Computed values

* CrAlSe3 (space group Cmc21): rev-vdW-DF2 net spin moment 0.60 μB/atom
* Ir2InO6 (space group P-31m, no. 162): PBEsol (remark: doubtful: the cell's symmetry or starting geometry may have kept it from a lower structure) net spin moment 0.10 μB/atom
* La2CoZnBi (space group P4/mmm, no. 123), magnesium dopant on a zinc site (Mg_{Zn}), 1 out of 6: r2SCAN electronic density of states near the Fermi level (within about 0.4 eV) 0.378 states/eV per atom
* CaCo3V4O12 (space group Im-3, no. 204), nitrogen dopant on an oxygen site (N_{O}), 1 out of 24: r2SCAN (remark: doubtful: the cells may differ in a second way, such as a distortion that only some of them made, so their differences needn't come from the stated change) largest atomic spin magnetic moment 2.535 μB
* CuFeCoGe2 (space group Pmma, no. 51): SevenNet-0 (machine-learned potential) formation energy from the elements -0.15 eV/atom
* In2Ga3As3Sb2 (space group Cm, no. 8), germanium dopant on an arsenic site (Ge_{As}) (site 1 of 3), 1 out of 9: LDA (remark: doubtful: it includes the strain energy of another functional's geometry) substitutional energy 0.74 eV
* SrRh6Sn3As (space group P-6m2, no. 187): MS0 electronic density of states near the Fermi level (within about 0.4 eV) 0.446 states/eV per atom
* Cd2HgTe3 (space group Cc): r2SCAN mean atomic volume 35.3 Å³/atom
* Y2Rh3Cu (space group R-3m, no. 166), gold dopant on a copper site (Au_{Cu}), 1 out of 4: MACE-MPA-0 (machine-learned potential) substitutional energy -0.41 eV
* HgGa4As4S(11-20) surface (space group R3m, no. 160), 6.0 Å thick: AM05 ionisation energy 5.16 eV
* MgHf2Ti3Ni6 (space group Immm, no. 71): r2SCAN mean atomic volume 14.3 Å³/atom
* Ba2Ru2AsP (space group Imma, no. 74): r2SCAN mean atomic volume 28.3 Å³/atom
* MgTl2SiTe4(100) surface (space group I-42m, no. 121), 12.5 Å thick: PBEsol surface energy per unit area 0.19 J/m^2
* sodium yttrium pyrophosphate (space group P2_1, no. 4), lithium dopant on a sodium site (Li_{Na}), 1 out of 4: MACE-MPA-0 (machine-learned potential) substitutional energy 0.02 eV
* TlCuHfSe3 (space group Cmcm), Cd substituting for Tl, 25% Cd: MGGAC calculated E_LUMO − E_HOMO 0.046 eV
* NiCu2Sn4 (space group C2/m, no. 12): MACE-MPA-0 (machine-learned potential) formation energy from the elements -0.08 eV/atom
* V3Cu2 (space group I4/mmm), Pd substituting for Cu, 1 in 10: PBEsol electronic density of states near the Fermi level (within about 0.4 eV) 0.789 states/eV per atom
* HfPt2Si2 (space group I4/mmm, no. 139): r2SCAN formation energy from the elements -0.76 eV/atom
* V4InC2As (space group P-6m2, no. 187): r2SCAN+SOC electronic density of states near the Fermi level (within about 0.2 eV) 0.614 states/eV per atom
* clinopyroxene magnesium metagermanate (space group C2/c, no. 15), silver dopant on a magnesium site (Ag_{Mg}) (site 1 of 2), 1 out of 8: PBEsol calculated largest Eg near the Fermi energy 1.275 eV, calculated E_LUMO − E_HOMO 0.141 eV [measured: undoped MgGeO3 (Pbca): optical gap 5.68 eV (polycrystal, 295 K, diffuse reflectance)]
* Y3PTe2, (10-10) surface slab, film thickness ~11 Å, plane indexed on the ordered lattice: PBEsol lattice parameter a 4.127 Å, unit-cell parameter b 10.57 Å, mean distance to the closest neighbouring atom 2.832 Å, distance between the outermost atomic planes 9.855 Å
* HfRuPtSi2(100) surface (space group I-4m2, no. 119), 7.9 Å thick: LDA vacuum work function 4.92 eV
* U2Ni2Sn(100) surface (space group P4/mbm, no. 127), 13.3 Å thick: LDA (remark: doubtful: it includes the strain energy of another functional's geometry) surface energy per unit area 1.92 J/m^2
* Pb3Zr2TiO9 (space group Cm, no. 8), silver dopant on a lead site (Ag_{Pb}) (7-fold site), 1 out of 9: PBEsol substitutional energy 3.55 eV